| formula | method | heat of formation [eV atom⁻¹] | measured |
|---|---|---|---|
| lanthanum orthoferrite (LaFeO3) | r2SCAN+U+rVV10 | -2.87 | formation enthalpy = -1374 kJ/mol (298 K) |